Ti₂ZrHf₂N₅(110) surface in I4/mmm, No. 139, 4.4 Å film; PW91 (remark: doubtful: it includes the strain energy of another functional's geometry); γ_surf 1.4 J/m²
ZnMgCl₄ in Pc, No. 7; DFT (PBEsol); theoretical E_gap 4.6 eV
In₂SeS in P3̄m1, No. 164, neutral S monovacancy, under -1.5% of biaxial strain in the (0001) plane, 32-atom cell, from the pure elements; PBE+D3(BJ); ΔEf 2.5 eV
Sn₂Hf₂S₃Se₅ in Pm, No. 6; r²SCAN+rVV10 (remark: doubtful: it includes the strain energy of another functional's geometry); ΔEf -1.0 eV/atom
SnGeSi3 in R3m, neutral Si vacancy (site 5 of 6), 30-atom cell, from the pure elements; r2SCAN meta-GGA (remark: doubtful: it includes the strain energy of another functional's geometry); ΔEf 3.6 eV
Cr₂NaK₃O₈ in P3̄m1, No. 164, neutral Cr monovacancy, 28-atom cell, from the pure elements; DFT (PBE); ΔEf 14.6 eV
SrBaO₄ in Pmn2₁, No. 31; DFT (PBEsol); average electron effective mass 1.08 m_e
AlNb₃CN₃ in Pmm2, No. 25; r2SCAN meta-GGA; unit-cell edge length a 3.046 Å; cell length b 4.358 Å; c-axis length 6.258 Å; mass per unit volume 7.190 g/cm^3; average nearest-neighbor distance ⟨dNN⟩ 2.122 Å; average bond length from Nb to its 6 closest atoms 2.213 Å
SnP2O7 in P-1, As substituting for O (site 5 of 7), 1 in 28; HSE03; theoretical maximum bandgap in the neighbourhood of the Fermi energy 2.339 eV; theoretical E_gap (HOMO-LUMO) 2.339 eV; total magnetic moment per cell 1 Bohr magnetons; maximum spin magnetic moment on a single atom 0.331 Bohr magnetons
SnGe₂Te₃(010) surface in Cm, No. 8, 4.3 Å film; PW91; electron affinity (EA) 4.0 eV
Ni2NH in P-4m2, neutral O interstitial, 32-atom cell; DFT (PBEsol); largest displacement of a host atom 0.265 Å
vacancy-ordered double perovskite Cs2SnCl6 in Fm-3m; PET-MAD-S 1.6+D3(BJ) (machine-learned potential); average volume per atom 31 Å³ per atom; vs measured: volume = 30.97 Å³/atom (diffraction)
InSc₂(101̄0) surface in P6₃/mmc, No. 194, 13.0 Å film; PET-MAD-S 1.6 (machine-learned potential); γ_surf 1.4 J/m²
Zn₂CaSb₂ in P3̄m1, No. 164, neutral Ca monovacancy, 30-atom cell; AM05; density of states N(E) averaged over approximately EF ± 0.4 eV 0.195 states/eV per atom
WMoSe4 in C2/m, sheet, 2 layers; r²SCAN+D3(BJ); average nearest-neighbor distance ⟨dNN⟩ 2.527 Å; geometric thickness (center to center of the outermost atoms) 9.867 Å; avg. interlayer spacing 6.541 Å
corundum-type gallium oxide(0001) surface, 6.7 Å film; r2SCAN meta-GGA; IP 7.3 eV
elpasolite (dipotassium sodium hexafluoroaluminate); r2SCAN meta-GGA; unit-cell edge length a 8.070 Å; vs measured: a = 8.118 Å (295 K, powder X-ray diffraction)
Bi₃SbSe₆, neutral Se monovacancy (site 3 of 6) in a sheet, 20-atom cell; DFT (PBE); IP 4.9 eV
PbSiC₂(112̄0) surface in P3m1, No. 156, 6.8 Å film; PBE+D3(BJ); theoretical E_gap 0.4 eV
HfSTe in P3m1, No. 156; PBE+D3(BJ); density of states N(E) averaged over approximately EF ± 0.2 eV 0.228 states/eV per atom; Fermi velocity averaged over the Fermi surface 3.881 10⁵ m/s
O3-type sodium chromium disulfide, neutral S monovacancy, 28-atom cell, from the pure elements; r²SCAN+rVV10 (remark: doubtful: it includes the strain energy of another functional's geometry); ΔEf 4.0 eV
Hf3Zr2N5 in C2/m, O substituting for N (site 3 of 3), 20% O; optB88-vdW; density of states N(E) averaged over approximately EF ± 0.4 eV 0.334 states/eV per atom
HfSiC2 in P3m1; HSE06@PBE; theoretical E_gap 1.6 eV
Pd₂ThSi₂, (100) thin film, about 10 Å thick; DFT (PBEsol); workfunction 4.2 eV
PbSnI6 in R3; optB88-vdW (remark: doubtful: it includes the strain energy of another functional's geometry); ΔEf -0.8 eV/atom
YCI, Br at the I position in a sheet, 1 in 8; revPBE; workfunction 4.3 eV
MoWTe₄ in P6̄m2, No. 187, neutral Te on the W site, 24-atom cell; HSEsol; theoretical E_gap (HOMO-LUMO) 0.000 eV
Cd₃SeTe₂ in Cm, No. 8; HSE06@PBE; theoretical E_gap 1.0 eV
WMoS3Se in P3m1, neutral Se-on-S antisite (site 2 of 3), 24-atom cell; HSE06 hybrid DFT; theoretical maximum bandgap in the neighbourhood of the Fermi energy 1.232 eV; theoretical E_gap (HOMO-LUMO) 1.232 eV
InTeI in P21/c, sheet, 1 layer; HSE06@PBE; electron affinity (EA) 3.8 eV
NbH in I4/mmm, (001) surface, 7.9 Å film; DFT (PBE); density of states N(E) averaged over approximately EF ± 0.2 eV 0.793 states/eV per atom
GaInS₃(112̄0) surface in R3c, No. 161, 6.4 Å film; DFT (PBEsol); electron affinity (EA) 5.0 eV